Computed values

[r²SCAN] Ga₃Al₅PAs₇ (R3m, rhombohedral), in the In₃Al₅PAs₇ lattice: calculated bandgap = 1.1 eV
[LDA] CuAu₂In₂ (P3̄m1, trigonal): calculated bandgap = 0.0 eV
[LDA] CsCl-type barium oxide: calculated bandgap = 1.6 eV; vs measured: BaO (Fm-3m): band gap 3.95 eV
[HSE06] BaRh3Sn2 (P6/mmm), -2% biaxial strain in the (11-20) plane: calculated bandgap = 0.0 eV
[r²SCAN] Cs₂CaMn₂Te₄ (C2/m, monoclinic), (010) biaxial strain, ε∥ = +2.4%, ε⊥ = 0: calculated bandgap = 2.0 eV
[GGA-PBEsol] BeZnHg₃Te₅ (Pm, monoclinic), (001) in-plane biaxial strain of -3%: calculated bandgap = 0.0 eV
[HSE06] Y₄CoIrPd (P2/m, monoclinic): calculated bandgap = 0.0 eV
[revTPSS] LaLuRu2O6 (R3): calculated bandgap = 0.0 eV
[HISS+SOC] UCd₂O₅ (C2/c, monoclinic), (001) in-plane biaxial strain of +1%: calculated bandgap = 4.5 eV
[HSE06] Mn3Si (P63/mmc), spins parallel: calculated bandgap = 0.0 eV; vs measured: Mn3Si (Fm-3m): band gap 0 eV (metallic, no gap)
[SCAN+rVV10] CuPtNi2Al2 (Amm2): calculated bandgap = 0.0 eV
[GGA-PBEsol] PdZrF6 (R-3), at 4.5 GPa: calculated bandgap = 0.0 eV
[rev-vdW-DF2] GeSn₃S₇Te (P3m1, trigonal): calculated bandgap = 0.0 eV
[WC] MoSi2-type Au₂Al: calculated bandgap = 0.0 eV; vs measured: Au2Al (phase not stated): band gap 0 eV (metallic, no gap)
[PBEsol+DMFT] TiRu₆Ge₆ (P6/mmm, hexagonal): calculated bandgap = 0.0 eV
[optPBE-vdW] W₃Ta₂MoAl₂ (Pm, monoclinic): calculated bandgap = 0.0 eV
[PBEsol+D3(BJ)] C₂N₂Se₃ (Pnma, orthorhombic), 3 GPa: calculated bandgap = 1.6 eV
[HSE06+D3(BJ)] Zr₂TiS₄Se₂ (Cm, monoclinic): calculated bandgap = 1.1 eV
[HSE12] AgCd₂InS₄ (Cm, monoclinic): calculated bandgap = 1.6 eV
[HSE06] MnRhNiZn (Pmmm, orthorhombic): calculated bandgap = 0.0 eV
[HSE06] Ag₂CdSnSe₄ (Ama2, orthorhombic): calculated bandgap = 0.0 eV
[MS0] germanium-III, (001) in-plane biaxial strain of -0.5%: calculated bandgap = 0.7 eV
[GGA-PBEsol] Zr2CrAu (P4/mmm), on the lattice of Zr2MoAu: calculated bandgap = 0.0 eV
[GGA-PBEsol] Ni₈Zn₅HgGe₂ (Cmmm, orthorhombic), (001) in-plane biaxial strain of +2.4%: calculated bandgap = 0.0 eV